Simulation summary

InAl2As3 (P3m1), -2% biaxial strain in the (0001) plane by PBEsol0 -> calculated E_g 2.2 eV
C15 ScAl2 (Fd-3m), at 2.5 GPa by DFT-PBE -> electronic density of states near the Fermi level (within about 0.2 eV) 0.605 states/eV per atom
PbSnO2, two-dimensional (2D) nanosheet by HSE06@PBE -> CBM depth below vacuum 2.0 eV
ruthenium monosilicide (RuSi) (P213), on the lattice of CoSi by DFT-PBEsol -> calculated E_g 0.2 eV
gamma-Zn3P2O8 (P21/c), -1% uniaxial strain along [010] by DFT-PBEsol -> effective mass of electrons 0.43 m_e
InGa2As2Sb (P3m1), +4.5% biaxial strain in the (0001) plane by DFT-PBE (remark: doubtful) -> electronic density of states near the Fermi level (within about 0.2 eV) 0.039 states/eV per atom
germania (GeO2) (C2221) by SevenNet-0+D3(BJ) (machine-learned potential) -> volume 16 Å^3/atom [measured: GeO2 (P42/mnm): volume = 9.22 Å³/atom (diffraction)]
Pd2GeSi (P4mm) by PET-OMat-S (machine-learned potential) -> arithmetic mean of the Voigt and Reuss shear moduli 39.88 GPa, Hill Young's modulus E_H 108.8 GPa, ν (Hill average) 0.364, longitudinal wave velocity of the polycrystalline aggregate 4.687 km/s, polycrystalline shear wave velocity 2.164 km/s, θ_D from elastic constants 292.4 K
YSc2N3 (P-3m1) by DFT (r2SCAN) -> calculated minimum direct energy gap 1.076 eV
Sr2CoTl2O6 (Cmce) by PBE+U -> volume 15 Å^3/atom
AlSc2N3 (C2/m), C2/m order with 44% unlike pairs by DFT (r2SCAN) -> volume 10 Å^3/atom
calcium metaantimonate (CaSb2O6) (P-31m), on the lattice of PbSb2O6 by revPBE -> calculated minimum direct energy gap 3.108 eV
Mg4Sn3SiN8 (P3m1) by PET-OMat-S (machine-learned potential) -> volume 14 Å^3/atom
cubic copper(I) sulfide by DFT-PBE -> arithmetic mean of the Voigt and Reuss shear moduli 21.44 GPa, Hill Young's modulus E_H 59.92 GPa, second-order elastic constant C11 114.2 GPa, second-order elastic constant C12 88.94 GPa, second-order elastic constant C44 30.60 GPa
SrCaBi (I4/mmm) by DFT-PBE -> volume 37 Å^3/atom
manganese chloride (MnCl2) (C2/m), +0.75% shear strain between [100] and [010] by DFT (LDA) -> largest atomic spin magnetic moment 4.305 μB